formula & symmetry & case & functional & remark & result & experimental value \\
\hline
CdAlSbTe & R3m & start: r²SCAN & GW (G₀W₀@r2SCAN) & - & theoretical band-gap energy 2.26 eV & - \\
NiGe(BO$_3$)$_2$ & R$\bar{3}$ & - & r2SCAN & the magnetic order is undecided & maximum atomic magnetic moment μ$_{max}$ 1.70 Bohr magnetons; magnetization 0.27 T; FM stabilisation energy against the most favourable competing order 0.0 meV per magnetic atom & - \\
Zn$_4$Fe$_4$Rh$_3$RuO$_{16}$ & C2/m & - & HSE06 & - & total magnetic moment per atom 0.04 μ_B/atom & - \\
Sc6As2S & C2/m & - & r2SCAN+rVV10 & - & mean atomic volume 20.1 Å³ per atom & - \\
MgZr3N4 & I4/mmm & dilute Co solute & PBEsol & - & ΔH$_{sol}$(Co on Mg site) 1.69 eV; enthalpy of solution of Co substituting for Mg at the solubility limit 1.69 eV; ΔV per Co-for-Mg substitution -1.7 Å^3 & - \\
Sr4Pd5Zn3 & P-6m2 & species: F2 & r2SCAN & - & energy released on F$_2$ uptake 12.37 eV per molecule; relative mass taken up as F$_2$ in the first step 3.5 % & - \\
GdPb & P4/mmm & - & r2SCAN & - & maximum atomic magnetic moment μ$_{max}$ 7.52 Bohr magnetons; magnetization 0.00 T; magnitude of the spin polarisation P at the Fermi energy 0.00 %; FM stabilisation energy against the most favourable competing order -17 meV per magnetic atom & - \\
Mg3ZnN & Pm-3m & neutral Zn vacancy & r2SCAN & - & M$_{tot}$(with vacancy) − M$_{tot}$(pristine) 0.00 Bohr magnetons & - \\
Cu$_2$ZnSiTeSe$_3$ & Cm & - & r2SCAN & - & total magnetic moment per atom 0.00 μ_B/atom & - \\
Y$_4$Co$_4$Ga & C2/m & temperature: 1600 & PET-OMat, by classical dynamics & - & mean linear thermal expansion coefficient from 300 to 1600 K by molecular dynamics with a universal interatomic potential 13.6 ppm/K & - \\
YbMnO$_3$ (ytterbium manganite) & Pnma & - & r2SCAN & - & mean atomic volume 10.8 Å³ per atom & volume 11.02 Å³/atom (diffraction) \\
zinc-blende cadmium(II) telluride & F$\bar{4}$3m & Cl$_{\mathrm{i}}$ center & the study of a defect in HSE06 (with r2SCAN's lattice and size correction) & - & HSE06 donor ionization energy 0.73 eV; acceptor transition level of the defect above the valence band maximum (HSE06) 0.78 eV; min(E$_T$ − E$_V$, E$_C$ − E$_T$) for the deepest defect level in HSE06 0.73 eV & - \\
Ca3InP3 & Pnma & - & the study of doping limits (r2SCAN+rVV10, against HSE06's band edges) & - & n-type doping limit below the CBM 0.041 eV; p-type doping limit above the VBM -0.04 eV & - \\
YCrTeO$_6$ & P$\bar{3}$1c & - & HSE06 & - & maximum atomic magnetic moment μ$_{max}$ 2.44 Bohr magnetons; magnetization 0.00 T; FM stabilisation energy against the most favourable competing order -4 meV per magnetic atom & - \\
Cu2Nb8O21 & C2/m & interstitial Mg & r2SCAN, against HSE06's band edges & - & depth of the deepest CTL from the closest band edge 0.33 eV & - \\
orthorhombic yttrium tungstate & - & - & r2SCAN+U & - & volumetric mass density 4.26 g/cc; E$_{hull}$ (compound itself excluded from the hull) 20 meV per atom & density 4.4 g/cm³ \\